r²SCAN+U gives orthorhombic Ca2CoFeO5 (Ima2, orthorhombic) a maximum local magnetic moment of 3.86 μ_B, a volume magnetization μ0M of 0.00 T and an energy by which FM order is favored over the best competing order of -202 meV per magnetic atom.
DFT (r2SCAN) gives hexagonal CrIr2Zn (P6_3/mmc, hexagonal) a maximum local magnetic moment of 2.31 μ_B, a volume magnetization μ0M of 0.00 T, a modulus of the electron spin polarization P(EF) of 0.0 % and an energy by which FM order is favored over the best competing order of -153 meV per magnetic atom.
DFT-PBE gives hexagonal GdMg2 (P6/mmm, hexagonal) a maximum local magnetic moment of 7.16 μ_B, a volume magnetization μ0M of 0.00 T, a modulus of the electron spin polarization P(EF) of 0.0 % and an energy by which FM order is favored over the best competing order of -20 meV per magnetic atom.
r²SCAN+U gives orthorhombic Sr4Fe4O11 (Cmmm, orthorhombic) a maximum local magnetic moment of 3.84 μ_B, a volume magnetization μ0M of 0.00 T and an energy by which FM order is favored over the best competing order of -119 meV per magnetic atom. Measurements on it find an ordered moment of 3.55 μB (for Fe, the largest, as the other Fe site stays paramagnetic).
DFT (r2SCAN) predicts that orthorhombic Ti2O3 (titanium sesquioxide) (Fddd, orthorhombic) (remark: the magnetic order is undecided) has a maximum local magnetic moment of 0.38 μ_B, a volume magnetization μ0M of 0.15 T, a modulus of the electron spin polarization P(EF) of 16 % and an energy by which FM order is favored over the best competing order of 0.9 meV per magnetic atom.
r²SCAN+U gives Mn3GeO5 (C222) a maximum local magnetic moment of 4.03 μ_B, a volume magnetization μ0M of 0.00 T and an energy by which FM order is favored over the best competing order of -139 meV per magnetic atom.
r²SCAN+U predicts that CsCrF4 (Cmcm) has a maximum local magnetic moment of 2.37 μ_B, a volume magnetization μ0M of 0.31 T and an energy by which FM order is favored over the best competing order of 0.0 meV per magnetic atom.
DFT (r2SCAN) gives HoInH (P4/mmm) (remark: 4f moments left out) a maximum local magnetic moment of 0.13 μ_B, a volume magnetization μ0M of 0.11 T, a modulus of the electron spin polarization P(EF) of 5 % and an energy by which FM order is favored over the best competing order of 26 meV per magnetic atom.
DFT (r2SCAN) gives MnP-type ferrous sulfide a maximum local magnetic moment of 3.18 μ_B, a volume magnetization μ0M of 0.00 T, a modulus of the electron spin polarization P(EF) of 0.0 % and an energy by which FM order is favored over the best competing order of -184 meV per magnetic atom. Experimentally, FeS (P-62c) has an ordered moment of 3.21 μB (for Fe).
DFT (r2SCAN) gives Li2PdF4 (P21/c) a maximum local magnetic moment of 1.37 μ_B, a volume magnetization μ0M of 0.00 T and an energy by which FM order is favored over the best competing order of -60.6 meV per magnetic atom.
r²SCAN+rVV10 gives tetragonal Mn2As (dimanganese arsenide) (P4/nmm, tetragonal) a maximum local magnetic moment of 3.94 μ_B, a volume magnetization μ0M of 0.25 T, a modulus of the electron spin polarization P(EF) of 69 % and an energy by which FM order is favored over the best competing order of -120 meV per magnetic atom. In the lab, it shows an ordered moment of 3.5 μB (for Mn, neutron powder diffraction).
DFT (r2SCAN) gives B2 ZrCu a maximum local magnetic moment of 0.41 μ_B, a volume magnetization μ0M of 0.26 T, a modulus of the electron spin polarization P(EF) of 3 % and an energy by which FM order is favored over the best competing order of 13 meV per magnetic atom.
DFT (r2SCAN) gives orthorhombic YFe5Pt4 (Cmmm, orthorhombic) a maximum local magnetic moment of 3.17 μ_B, a volume magnetization μ0M of 1.27 T, a modulus of the electron spin polarization P(EF) of 59 % and an energy by which FM order is favored over the best competing order of 73 meV per magnetic atom.
DFT (r2SCAN) gives orthorhombic Na5NiO2(CO3) (Pmm2, orthorhombic) a maximum local magnetic moment of 0.83 μ_B, a volume magnetization μ0M of 0.00 T and an energy by which FM order is favored over the best competing order of -3 meV per magnetic atom.
r²SCAN+rVV10 predicts that K2V2HCl5 (Amm2) has a maximum local magnetic moment of 1.84 μ_B, a volume magnetization μ0M of 0.00 T and an energy by which FM order is favored over the best competing order of -240 meV per magnetic atom.
DFT (r2SCAN) gives hexagonal Mn2BiSb (P6_3/mmc, hexagonal) a maximum local magnetic moment of 4.15 μ_B, a modulus of the electron spin polarization P(EF) of 55 % and an energy by which FM order is favored over the best competing order of 57 meV per magnetic atom.